DFT results

Within DFT (r2SCAN), tetragonal Ga<sub>7</sub>Sb(BF<sub>4</sub>)<sub>8</sub> in #121 is found to have a formation energy of -2.54 eV per atom.

rhombohedral BiSbTe<sub>3</sub> in #160 was studied in r2SCAN+rVV10, where its formation energy equals -0.20 eV per atom.

Within DFT (r2SCAN), cubic Y<sub>31</sub>HfAg<sub>32</sub> in #229 is found to have a formation energy of -0.31 eV per atom.

Within DFT (r2SCAN), cubic Ba<sub>6</sub>In<sub>7</sub>O<sub>16</sub> in #220 is found to have a formation energy of -2.18 eV per atom.

Fe4CoSiB2 in I4/mcm was studied in DFT (r2SCAN), where its formation energy equals -0.23 eV per atom.

triclinic MnIn<sub>24</sub>As<sub>7</sub>Te<sub>24</sub> in #1 was studied in r2SCAN+rVV10, where its formation energy equals -0.34 eV per atom.

chalcopyrite ZnGeSb<sub>2</sub> was studied in DFT (r2SCAN), where its formation energy equals -0.06 eV per atom.

Within r2SCAN+U, monoclinic NaFeAs<sub>2</sub>O<sub>7</sub> in #5 is found to have a formation energy of -1.65 eV per atom.

Within r2SCAN+rVV10, Sc2CS in R-3m is found to have a formation energy of -1.58 eV per atom.

cubic NaSrHfNbO<sub>6</sub> in #216 was studied in hybrid DFT (HSE06), where its formation energy equals -3.00 eV per atom.

Within DFT (PBEsol), orthorhombic LaPd<sub>2</sub>Ga in #62 is found to have a formation energy of -0.86 eV per atom.

Within DFT (r2SCAN), NbMn<sub>2</sub> Laves phase (no spin) is found to have a formation energy of 0.15 eV per atom. In experiments on NbMn2 (C14 Laves, MgZn2-type, P63/mmc), the formation enthalpy is -45.04 kJ/mol (298 K, drop isoperibolic calorimetry in Ni bath).

Within r2SCAN+rVV10, MgHg2Te3 in P3m1 is found to have a formation energy of -0.44 eV per atom.

Within r2SCANh, tetragonal Mg<sub>3</sub>ZnGa<sub>8</sub>Sn<sub>4</sub>N<sub>16</sub> in #119 is found to have a formation energy of -0.49 eV per atom.

Within DFT (r2SCAN), FeZr23N12 in Pmm2 is found to have a formation energy of -1.30 eV per atom.

Within DFT (r2SCAN), DyAu2Si2 in I4/mmm, No. 139 is found to have a formation energy of -0.60 eV per atom.